Compound & Space group & Theory & Volume [Å³ per atom] & expt. \\
\hline
iron diantimonide (FeSb$_2$) & Pnnm & PBEsol & 19.3 & volume 20.32 Å³/atom (diffraction) \\